First-principles data

| formula | symmetry | case | theory | remark | calculated band gap [eV] | measured |
|---|---|---|---|---|---|---|
| In2AlGaS4 | I-42m | - | r2SCAN+SOC | - | 0.0 | - |
| TiP-type molybdenum monocarbide | - | - | HISS | - | 0.0 | MoC (NaCl type, Fm-3m): band gap = 0 eV (a metal, no gap) |
| rhombohedral GeSc₂Te₄ | R3̄m | +1.5% biaxial strain in the (0001) plane, other dimensions held | HSE06 | - | 1.4 | - |
| TiIrGe | F-43m | - | HISS+SOC | - | 0.0 | TiIrGe (Pnma): band gap = 0 eV (a metal, no gap) |
| monoclinic MgZn₂Se₂Te | Cm | - | GW (G₀W₀@PBEsol) | - | 2.5 | - |
| orthorhombic ordered Sc₀.₅In₀.₅N | Pmmm | - | LDA | - | 1.1 | - |
| tetragonal Co₂NbV | P4/mmm | - | SOGGA | - | 0.0 | - |
| orthorhombic TiGeO₄ | Cmmm | - | HSE06 | - | 2.9 | - |
| rhombohedral CsKO | R3m | - | HSEsol | - | 1.9 | - |
| cubic Cs₂SrPbCl₆ | Fm3̄m | on the lattice of Cs2SrCdCl6 | HSE06 | - | 5.2 | - |
| orthorhombic MoAl₂ | Cmcm | - | TM | - | 0.0 | MoAl2 (phase not stated): band gap = 0 eV (metallic, no gap) |
| tetragonal potassium bismuth tungstate | I4̄ | on the lattice of AgBiW2O8 | SCAN | - | 3.3 | - |
| montroydite (mercuric oxide) | Pnma | - | rVV10 | doubtful | 1.0 | band gap = 2.19 eV (powder, photoconductivity) |
| orthorhombic In₂GaPAs₂ | Imm2 | - | r2SCAN0 | - | 1.6 | - |
| MgHg2Te3 | I-4m2 | on the lattice of CdHg2Te3 | GGA-PBEsol | doubtful: the gap is so narrow that the bands may be crossed or inverted | 0.1 | - |
| tetragonal AlBP₂ | P4̄m2 | - | HSE06 | - | 1.4 | - |
| Ti2PdTe3Se3 | R3 | on the lattice of PdPt2Te3Se3 | MS-PBEl | - | 0.0 | - |
| trigonal Cd₂MgSTe₂ | P3m1 | - | LDA (VWN) | - | 0.3 | - |
| C15 TaV₂ | - | - | HISS | - | 0.0 | band gap = 0 eV (C-15, a metal, no gap) |
| triclinic Ga₃Bi₃Te₄Se₂ | P1̄ | - | r²SCAN | - | 0.2 | - |
| rock-salt SrO | Fm-3m | -0.8% uniaxial strain along [111] | HSE06 | - | 4.8 | unstrained SrO (Fm-3m): band gap = 5.7 eV |
| orthorhombic LiSc₂O₃H | Immm | - | HSE06 | - | 2.9 | - |
| orthorhombic V₅Au | Cmmm | - | vdW-DF3-opt1 | - | 0.0 | - |
| monoclinic CdZn₃Hg₂S₅Se | Cm | - | r2SCAN-L | - | 0.7 | - |
| beta-ditantalum hydride | C222 | - | GGA-PBEsol | - | 0.0 | - |
| orthorhombic Sr₂CuAg₃Te₄ | C222 | - | HSE06 | - | 1.3 | - |
| monoclinic Na₂Hf₂O₅ | C2/m | - | LDA+U | - | 3.5 | - |
| trigonal Mg₂CdP₂ | P3m1 | on the lattice of Mg2ZnP2 | TASK | - | 2.1 | - |
| cubic ErMnCo₄ | F4̄3m | - | HSE06 | - | 0.0 | - |
| SnSi4C5 | I-4 | - | r²SCAN | - | 2.0 | - |
| PbSi3Ge4 | R3m | -2.25% biaxial strain in the (0001) plane | r²SCAN | - | 0.0 | - |
| InAlSSe | Pm | - | HISS | - | 2.2 | - |